Calculated properties

* Sn3Ge4S3Te4 [Cm], neutral Ge vacancy (site 1 of 4), 42-atom cell: DFT-HSE06 computed largest gap near E_F 0.286 eV, computed electronic gap between occupied and empty levels 0.000 eV
* GaAlTeSe [P3m1, No. 156]: DD-PBE0 computed largest gap near E_F 1.415 eV, computed electronic gap between occupied and empty levels 1.415 eV
* 2H-GaP, substitutional Se impurity at the Ga site, 1 in 24: PBEsol+D3(BJ) computed largest gap near E_F 0.590 eV, computed electronic gap between occupied and empty levels 0.000 eV; vs experiment: GaP (P63mc): band gap = 2.19 eV (nanostructure, film, 10 K, photoluminescence excitation)
* palmierite-type Ba3Nb2O8: r²SCAN+D3(BJ) computed largest gap near E_F 5.301 eV, computed electronic gap between occupied and empty levels 5.301 eV
* CaCu2GeS4 [I-42m, No. 121], substitutional Cl impurity at the S site, 1 in 16: DFT (LDA) computed largest gap near E_F 0.643 eV, computed electronic gap between occupied and empty levels 0.000 eV
* K2H2FeOF5 [C2/c, No. 15], neutral O self-interstitial, 44-atom cell: DFT-HSE06 computed largest gap near E_F 4.266 eV, computed electronic gap between occupied and empty levels 4.266 eV, net spin magnetic moment per cell 20 μB, largest atomic spin magnetic moment 4.234 μB
* Fr4ClBr3 [Pm-3m, No. 221], neutral vacant Br site, 32-atom cell: DD-RSH-CAM computed largest gap near E_F 4.921 eV, computed electronic gap between occupied and empty levels 1.467 eV, net spin magnetic moment per cell 1 μB, largest atomic spin magnetic moment 0.010 μB
* CaO, substitutional Te impurity at the Ca site, 1 in 16: TASK (remark: doubtful: the run may have ended in a false, metastable or unconverged electronic or spin state) computed largest gap near E_F 1.260 eV, computed electronic gap between occupied and empty levels 1.081 eV; vs experiment: undoped CaO (rocksalt, Fm-3m): band gap = 6.9 eV
* NaLiZnTe2 [P3m1, No. 156], substitutional Hg impurity at the Na site, 1 in 9: DFT-PBEsol (remark: doubtful) computed largest gap near E_F 0.381 eV
* Pb7S3Se3Te [Cm, No. 8]: DFT-PBEsol computed largest gap near E_F 0.241 eV, computed electronic gap between occupied and empty levels 0.241 eV
* Ag5InF8 [C2/m, No. 12]: AK13 computed largest gap near E_F 2.165 eV, computed electronic gap between occupied and empty levels 2.165 eV
* Li5ReN4 [Pmmn, No. 59]: DFT-HSE06 computed largest gap near E_F 3.960 eV, computed electronic gap between occupied and empty levels 3.960 eV
* GaNbO4 [C2/m, No. 12], substitutional Zn impurity at the Ga site, 16.7% Zn: DFT-HSE06 computed largest gap near E_F 3.370 eV, computed electronic gap between occupied and empty levels 1.788 eV, net spin magnetic moment per cell 1 μB, largest atomic spin magnetic moment 0.756 μB
* Hf2TiSSe5 [P3m1], neutral Hf vacancy (next to 3 S and 3 Se), 36-atom cell: HSE06+D3(BJ) (remark: doubtful: the cells may differ in a second way, such as a distortion that only some of them made, so their differences needn't come from the stated change) computed largest gap near E_F 0.682 eV, computed electronic gap between occupied and empty levels 0.682 eV
* Ca6Sn2O [Fm-3m, No. 225]: DD-RSH-CAM computed largest gap near E_F 0.584 eV, computed electronic gap between occupied and empty levels 0.584 eV
* ferroelectric LiNbO3, substitutional As impurity at the Nb site, 1 in 8: DFT-PBEsol computed largest gap near E_F 2.675 eV, computed electronic gap between occupied and empty levels 2.675 eV; vs experiment: undoped LiNbO3 (R3c): optical gap = 3.79 eV
* Hf2TiGeO8 [P2/m, No. 10]: MS0 computed largest gap near E_F 2.679 eV, computed electronic gap between occupied and empty levels 2.679 eV
* MnCr2Se4 [Fd-3m]: r²SCAN0 computed largest gap near E_F 1.767 eV, computed electronic gap between occupied and empty levels 1.767 eV, largest atomic spin magnetic moment 4.501 μB
* Bi2O2Se [I4/mmm], Fe substituting for Bi, 1 in 10: PBE0 computed largest gap near E_F 1.745 eV, computed electronic gap between occupied and empty levels 1.745 eV, net spin magnetic moment per cell 5 μB, largest atomic spin magnetic moment 4.024 μB
* AgHg2AlS4 [I-42m, No. 121]: DFT-HSE06 computed largest gap near E_F 1.594 eV, computed electronic gap between occupied and empty levels 1.594 eV
* PtS [P42/m, No. 84], substitutional Ga impurity at the Pt site (site 3 of 3), 1 in 16: mBJ computed largest gap near E_F 0.473 eV, computed electronic gap between occupied and empty levels 0.000 eV; vs experiment: undoped PtS (P42/mmc): band gap = 0.64 eV (thermal gap)
* chalcopyrite MgGeP2: GW (G0W0@HSE06) computed largest gap near E_F 2.013 eV, computed electronic gap between occupied and empty levels 2.013 eV; vs experiment: MgGeP2 (sphalerite, F-43m): band gap = 2.0 eV
* AgAuS [P21/m, No. 11], substitutional P impurity at the S site, 1 in 12: HSE06+D3(BJ) computed largest gap near E_F 0.367 eV, computed electronic gap between occupied and empty levels 0.000 eV
* orthorhombic BaSi2 [Pnma, No. 62], substitutional Zn impurity at the Si site (site 1 of 3), 1 in 32: r²SCANh computed largest gap near E_F 1.202 eV, computed electronic gap between occupied and empty levels 1.202 eV; vs experiment: undoped BaSi2 (Pnma): band gap = 1.3 eV
* Ga4Al3As7 [R3], neutral Ga-on-As antisite (next to 2 Al and 2 Ga), 56-atom cell: DFT-HSE06 computed largest gap near E_F 1.392 eV, computed electronic gap between occupied and empty levels 0.000 eV
* Mg2CdZn3S6 [Cm, No. 8], neutral Cd on the Mg site (site 2 of 2), 24-atom cell: PBEsol+D3 computed largest gap near E_F 1.881 eV, computed electronic gap between occupied and empty levels 1.881 eV
* Zn2SiO4-V [Imma, No. 74], substitutional Ag impurity at the Zn site (site 2 of 3), 1 in 8: r²SCAN0 computed largest gap near E_F 2.917 eV, computed electronic gap between occupied and empty levels 2.917 eV, net spin magnetic moment per cell 1 μB, largest atomic spin magnetic moment 0.536 μB; vs experiment: undoped Zn2SiO4 (willemite, R-3): band gap = 5.4 eV
* ScAuSnS2Se [Cmcm, No. 63], substitutional Cl impurity at the Se site, 1 in 6: DFT-HSE06 computed largest gap near E_F 0.738 eV, computed electronic gap between occupied and empty levels 0.000 eV
* YC3O6H3 [R3m, No. 160], neutral vacant H site, 26-atom cell: DFT-HSE06 computed largest gap near E_F 3.471 eV, computed electronic gap between occupied and empty levels 3.471 eV, net spin magnetic moment per cell 1 μB, largest atomic spin magnetic moment 0.229 μB
* Sn4SSe7, substitutional Sb impurity at the Se site (site 7 of 7) in a sheet, 1 in 21: DFT-HSE06 computed largest gap near E_F 0.661 eV, computed electronic gap between occupied and empty levels 0.000 eV
* LaP5 [P21/m, No. 11], substitutional Ba impurity at the La site, 25% Ba: DFT-HSE06 (remark: doubtful: the result may owe much to the strain of another method's geometry) computed largest gap near E_F 0.281 eV, computed electronic gap between occupied and empty levels 0.000 eV
* GaAs, substitutional vanadium impurity at the Ga site, 1 in 16: MGGAC computed largest gap near E_F 1.492 eV, computed electronic gap between occupied and empty levels 1.492 eV; vs experiment: undoped GaAs (zincblende, F-43m): band gap = 1.4 eV